Calculated properties

| Crystal | Space group | Method | Remark | Formation enthalpy [eV/atom] | measured |
|---|---|---|---|---|---|
| ZnIn$_2$S$_2$Se$_2$ | P1, #1 | SCAN+rVV10 | - | -0.7 | - |
| ScSeH | P-6m2, #187 | DFT-r2SCAN | - | -1.4 | - |
| RaSnO3 | Pm-3m | OFR2 | - | -2.3 | - |
| Sb3AlNAs3 | Cm | DFT (LDA) | - | 0.1 | - |
| HfNb$_2$Ru$_3$ | P4/mmm, #123 | DFT-HSE06 | - | -0.5 | - |
| TaNb3Rh4In2 | Amm2 | DFT-r2SCAN | - | -0.4 | - |
| ordered Mg$_{0.4}$Zn$_{0.6}$S | I4/mmm, #139 | DFT-r2SCAN | - | -1.1 | - |
| BAl3PSb3 | R3m | r2SCAN+SOC | - | 0.1 | - |
| ScAu$_2$Sn | I4/mmm, #139 | DFT-r2SCAN | - | -0.6 | - |
| La$_4$Pt$_4$Bi$_3$Sb | Imm2, #44 | r2SCAN+SOC | doubtful: it includes the strain energy of another functional's geometry | -1.1 | - |
| Zr2InZn | P4/mmm | SG4 | - | -0.3 | - |
| Mn$_6$SSe$_2$Te$_3$ | Pm, #6 | BEEF-vdW | not the ground state; doubtful: it includes the strain energy of another functional's geometry | -0.3 | - |
| La$_4$AsPBr$_4$ | C2/m, #12 | r2SCAN+D3(BJ)-ATM | - | -2.2 | - |
| PdAl4Si | I41/amd | DFT-r2SCAN | - | -0.3 | - |
| D019 YAl3 | P63/mmc | DFT-r2SCAN | - | -0.5 | formation enthalpy = -185.6 kJ/mol (Calvet calorimetry) |
| PtNiAl2 | Fm-3m | DFT (LDA) | - | -0.9 | - |